PET-OMAD-S (machine-learned potential) gives α-germanium(II) telluride (under biaxial strain of +2.25% in the (0001) plane) a strain energy per atom of 5.813 meV atom⁻¹ and a mean in-plane stress (negative in compression) of 1.557 GPa.
PBEsol gives rhombohedral CoAg<sub>2</sub>Cu<sub>2</sub> (R3m, #160) (under biaxial strain of +0.5% in the (0001) plane) a mean atomic volume of 13.5 A^3/atom.
revTPSS predicts that tetragonal InAlSb<sub>2</sub> (P-4m2, #115) (under biaxial strain of -1% in the (110) plane) (remark: doubtful) has a CBM effective mass of 0.06 m₀.
PBE gives cubic HfNF (F-43m, #216) (remark: doubtful) a harmonic mean of the directional hole effective masses of 1.299 m₀.
PBE+D3(BJ) gives trigonal Al<sub>2</sub>B<sub>2</sub>N<sub>3</sub>P (P3m1, #156) a ΔE<sub>f</sub> of -0.36 eV per atom.
PBE gives monoclinic BiSbSe<sub>3</sub> (Cc, #9) (under biaxial strain of +2% in the (100) plane) a CBM effective mass of 0.25 m₀.
PBE+D3(BJ) predicts that hexagonal InGaS<sub>2</sub> (P-6m2, #187) (under biaxial strain of +4.5% in the (0001) plane, other dimensions fixed) has a mean nearest-neighbour (NN) spacing of 2.490 Å, a minimum first-shell distance around In of 2.540 Å and a longest center-to-vertex distance in the In coordination polyhedron of 2.810 Å.
SevenNet-0 (machine-learned potential) gives wurtzite indium monoarsenide (under biaxial strain of +1% in the (0001) plane) a strain energy per atom of 1.251 meV atom⁻¹ and a mean in-plane stress (negative in compression) of 0.658 GPa.
PBE predicts that orthorhombic Lu<sub>2</sub>Ni<sub>3</sub>Ge<sub>5</sub> (Ibam, #72) has a mean atomic volume of 16.3 A^3/atom.
PBEsol predicts that monoclinic In<sub>3</sub>Al<sub>2</sub>GaP<sub>3</sub>As<sub>3</sub> (Cm, #8) has a minimum first-shell distance around In of 2.523 Å and a longest center-to-vertex distance in the In coordination polyhedron of 2.631 Å.
PBE+D4 predicts that monoclinic indium gallium aluminum antimonide (InGaAl2Sb4) (Pm) has a theoretical minimum direct band gap of 0.226 eV.
vdW-DF-cx gives cubic NiCl<sub>2</sub> (nickelous chloride) (Fm-3m, #225) (remark: doubtful) a density of states N(E) averaged over approximately E<sub>F</sub> ± 0.2 eV of 0.773 states/eV per atom and a spin polarisation near the Fermi level of -98.97 %.
rev-vdW-DF2 predicts that CrPS4 (C2/m) (spins ferromagnetic) has a theoretical E<sub>gap</sub> of 0.52 eV. Measurements on CrPS4 (C2/m) find an optical gap of 1.4 eV (optical absorption edge).
LDA gives monoclinic In<sub>4</sub>GeO<sub>8</sub> (C2/m, #12) a CBM effective mass of 0.20 m₀.
PBEsol gives MoSi2-type Au<sub>2</sub>Al (I4/mmm, #139) (-3% uniaxial deformation along [001]) a mean lateral strain ε<sub>lat</sub> of 1.579 %.
MACE-MPA-0 (machine-learned potential) predicts that rhombohedral Li2ScTaIr4 (No. 166) has a bulk modulus B of 179 GPa.